| formula | symmetry | system | theory | remark | top zone-centre optical mode [cm^-1] | experiment |
|---|---|---|---|---|---|---|
| gamma-titanium aluminide | P4/mmm | +1.5% (001) biaxial strain | MEAM (force field) | without LO-TO splitting | 380 | - |
| HfTa2C3 | P-3m1 | - | PET-OMat-S (machine-learned potential) | without LO-TO splitting | 631 | - |
| WTaAl₂ | P4/mmm | in the unit cell of TiTaAl₂ | DFT-PBEsol | without LO-TO splitting | 320 | - |
| ordered Hf₀.₅Ti₀.₅N | P6̄m2 | - | DFT-PBEsol | without LO-TO splitting | 687 | - |
| rhodium ditelluride | Pa3̄ | - | PET-OMAD-S (machine-learned potential) | without LO-TO splitting | 198 | - |
| YGaN2 | P3m1 | - | MACE-MPA-0 (machine-learned potential) | without LO-TO splitting | 520 | - |
| cadmium diarsenide | I4₁22 | - | DFT-PBEsol | without LO-TO splitting | 253 | - |
| ordered Sc₀.₅In₀.₅N | R3m | at p = 2.5 GPa | DFT-PBEsol | without LO-TO splitting | 600 | - |
| IrHg2 | P4/mmm | - | PET-OMAD-S (machine-learned potential) | without LO-TO splitting | 187 | - |
| delafossite CuRhO₂ | R3̄m | - | DFT-PBEsol | without LO-TO splitting | 688 | - |
| α-titanium | - | - | DFT-PBEsol | without LO-TO splitting | 193 | - |
| cubic boron arsenide | F4̄3m | - | DFT-PBEsol | without LO-TO splitting | 691 | highest zone-centre phonon = 698 cm⁻¹ (zinc blende, single crystal, 294 K, Raman spectroscopy) |
| Cd₂MgS₃ | I4̄m2 | - | DFT-PBEsol | without LO-TO splitting | 347 | - |
| Al3AsSb2 | P3m1 | -3% uniaxial strain along [0001] | DFT-PBEsol | without LO-TO splitting | 364 | - |
| Ti₂MoCN₂ | I4/mmm | - | PET-MAD-S 1.6 (machine-learned potential) | without LO-TO splitting | 582 | - |
| RuNbN₂ | P3̄m1 | - | PET-MAD-S 1.6 (machine-learned potential) | without LO-TO splitting | 640 | - |
| D022 tantalum trialuminide | I4/mmm | -1.2% (110) biaxial strain | EAM (force field) | without LO-TO splitting | 296 | - |
| Ba₂CuO₂Cl | R3̄m | uniaxial strain ε = +0.5% along [0001] | DFT-PBEsol | without LO-TO splitting | 644 | - |
| MoSiC2 | P63mc | - | DFT-PBEsol | without LO-TO splitting | 777 | - |
| TiMo₂ | I4/mmm | - | DFT-r2SCAN | without LO-TO splitting | 269 | - |
| hcp Cd | P63/mmc | at 2 GPa | DFT-PBEsol | without LO-TO splitting | 105 | - |
| Ti₂NbCN₂ | I4mm | - | PET-OMat-S (machine-learned potential) | without LO-TO splitting | 669 | - |
| MoIrCo₂ | P4/mmm | - | DFT-PBE | without LO-TO splitting | 220 | - |
| LaVBN | P4/nmm | - | DFT-r2SCAN | doubtful; without LO-TO splitting | 1021 | - |
| TiCuAl | P3m1 | - | DFT-PBEsol | without LO-TO splitting | 295 | - |
| rock-salt strontium sulfide | Fm3̄m | uniaxial strain ε = -1.2% along [111] | DFT-PBEsol | without LO-TO splitting | 188 | unstrained SrS (Fm-3m): zone-centre TO phonon = 185 cm⁻¹ |
| rhombohedral sodium azide | - | +0.8% (0001) biaxial strain | DFT-PBEsol | without LO-TO splitting | 2245 | - |
| hcp Re | P63/mmc | - | PET-MAD-S 1.6 (machine-learned potential) | without LO-TO splitting | 120 | - |
| rock-salt cesium fluoride | - | -1% (001) biaxial strain | DFT-PBEsol | without LO-TO splitting | 131 | CsF (Fm-3m): highest zone-centre phonon = 127 cm⁻¹ (film, far-infrared transmission) |
| alpha-zirconium | - | at p = 4 GPa | PET-OMAD-S (machine-learned potential) | without LO-TO splitting | 178 | - |
| A15 Ta₃Au | Pm3̄n | - | PET-OMAD-S (machine-learned potential) | without LO-TO splitting | 231 | - |
| MgAgSb | F-43m | at 6 GPa | PET-OMAD-S (machine-learned potential) | without LO-TO splitting | 213 | - |